DFT results

alpha-gallia in R-3c, (0001) facet, d_slab = 9.0 Å by HSE06@PBE → electron affinity 3.44 eV; vs expt.: Ga2O3 (β): electron affinity 4 eV (bulk)
Al₂AsSb in R3m, (11-20) facet, d_slab = 6.3 Å by DFT-PBE → electron affinity 4.94 eV
CsNC in Amm2, (0 1 0) facet, d_slab = 8.6 Å by DFT (LDA) → electron affinity 1.57 eV
muriate of potash, (0 0 1) facet, d_slab = 12.5 Å by PBE0@PBE → electron affinity 0.63 eV; vs expt.: KCl (Fm-3m): electron affinity 0.4 eV
As₄Se₅S, free-standing 2D crystal by DFT (LDA) (remark: doubtful: it relaxed to a cell whose proportions differ from the given one's by over 8%) → electron affinity 3.81 eV
YSc2InN4 in I-4m2, (100) surface, 11.6 Å film by DFT-PBEsol → electron affinity 2.79 eV
bismuth trisulfide, free-standing 2D crystal by DFT-r2SCAN → electron affinity 5.30 eV
K4HfCS6 in Imm2, (010) surface, 17.0 Å film by DFT-PBEsol → electron affinity 2.95 eV
Ga₈Se₅S₃, neutral S vacancy defect (VS) (site 1 of 3) in a sheet, 32-atom host supercell by PBEsol+D3(BJ) → electron affinity 4.86 eV
monoclinic indium(II) selenide, free-standing 2D crystal, 3-layer-thick film by PBE+D3(BJ) → electron affinity 4.09 eV; vs expt.: InSe (layered, R3m): electron affinity 4.45 eV (few layers)
La₂SbBi in R-3m, (11-20) facet, d_slab = 4.6 Å by DFT-PBE → electron affinity 3.19 eV
In₂SeS in P3m1, free-standing 2D crystal, 2-layer-thick film by HSE06@PBE (remark: doubtful) → electron affinity 4.65 eV
WMoS₄ in C2/m, free-standing 2D crystal, 3-layer-thick film by DFT-PBE → electron affinity 4.21 eV
aluminium oxide in R3m, (11-20) facet, d_slab = 6.0 Å by HSE06@PBE → electron affinity 2.23 eV; vs expt.: Al2O3 (phase not stated): electron affinity 1.35 eV
indium monoiodide, film with its surfaces parallel to the (001) planes, approximately 12 Å thick by DFT-r2SCAN → electron affinity 3.52 eV
CuPt-type InAlP₂, (11-20) facet, d_slab = 10.0 Å by HSE03 → electron affinity 4.25 eV
orthorhombic tridymite (silicon(IV) oxide) in C222₁, (1 1 0) facet, d_slab = 13.1 Å by PBEsol+D3(BJ) → electron affinity 4.83 eV; vs expt.: SiO2 (phase not stated): electron affinity 0.9 eV
delta-gallium monoselenide, free-standing 2D crystal, 1-layer slab by DFT (LDA) → electron affinity 4.22 eV; vs expt.: GaSe (phase not stated): electron affinity 3.35 eV
rock-salt sodium bromide in Fm-3m, (1 1 0) facet, d_slab = 6.3 Å by DFT (LDA) → electron affinity 2.57 eV; vs expt.: NaBr (Fm-3m): electron affinity 0.4 eV (experimental parameter quoted from the review by Poole et al.)
CdSbS₂Cl in Pnma, (0 0 1) facet, d_slab = 6.4 Å by DFT (LDA) → electron affinity 4.55 eV
Sn₂S₃Se in Pm, free-standing 2D crystal, 3-layer-thick film by PBE+D3(BJ) (remark: doubtful) → electron affinity 5.30 eV
Sn₂Sb₂SeTe₄ in Cm, (0 1 0) facet, d_slab = 12.2 Å by DFT-r2SCAN → electron affinity 4.02 eV
MgZn₃S₂Se₂ in P3m1, (11-20) facet, d_slab = 3.9 Å by DFT-PBEsol → electron affinity 3.26 eV
InAlPAs in R3m, (11-20) facet, d_slab = 4.1 Å by DFT-PBE → electron affinity 3.63 eV